Computed values

Formula	Space group	System	Theory	Remark	Result	experiment
AgF₆KTi	P312	using the KAgZrF₆ cell parameters	SCAN0	-	computed minimum vertical band gap 5.793 eV	-
AgCdCuS₄Sn	I4̄	-	M05-2X	-	computed minimum vertical band gap 3.626 eV	-
Cu₅In	P6̄2m	-	r2SCAN+rVV10	-	enthalpy of formation 0.0 eV atom⁻¹	-
Pd₃Ta	Pmmn	-	MACE-MPA-0 (machine-learned potential)	-	Hill shear modulus 75.11 GPa; aggregate Young's modulus Y (VRH) 200.3 GPa; ν (Hill average) 0.333; longitudinal sound speed in the polycrystalline material 4.740 km/s; aggregate shear-wave velocity VS 2.369 km/s; Debye temperature derived from elastic moduli 317.2 K	-
copper metasilicate (CuSiO₃)	Pmma	+1.5% strain applied along the [010] axis	rev-vdW-DF2+U	not the ground state	magnetic moment per atom 0.2 Bohr magnetons per atom	-
Co₂Ga₃Mn	P4/mmm	-	HSE06 hybrid DFT	-	computed electronic band gap 0.0 eV	-
BiLaNa₂STe₃	Pm	-	r2SCAN meta-GGA	-	V/N 32 A^3/atom	-
AsBiCs₂Ga₂O	Cm	-	HSE06 hybrid DFT	-	V/N 30 A^3/atom	-
cubic BaF2	Fm-3m	-	PET-OMAD-S (machine-learned potential)	-	V/N 19 A^3/atom	volume 19.86 Å³/atom (diffraction)
CN₂O₂Y₂	P6₃/mmc	+2.25% strain applied along the [0001] axis	AM05	-	average ε∞ 4.068; static refractive index n(0) averaged over directions 2.017; refractive index difference ne − no 0.308	-
P₂S	C2/m	-	r2SCAN+D3(BJ)	-	highest zone-center phonon frequency of the computed cell 534.9 cm⁻¹	-
AlAs₂Ga₄InSb₄	C2	-	r2SCAN-L	-	V/N 28 A^3/atom	-
AlGa₄P₆Sc	P3m1	-	r2SCAN meta-GGA	-	static dielectric constant ε0 12	-
Ge₄Se₃Te	Cmmm	-	DFT-LDA	-	softest optical mode frequency at q = 0 (negative if unstable) -97.78 cm⁻¹	-
BaNbO₆Sb	Cm	-	r2SCAN meta-GGA	-	V/N 16 A^3/atom	-
MgSe₃Si	R3̄	-	r2SCAN meta-GGA	without LO-TO splitting	highest optical phonon frequency at Γ 393 cm⁻¹	-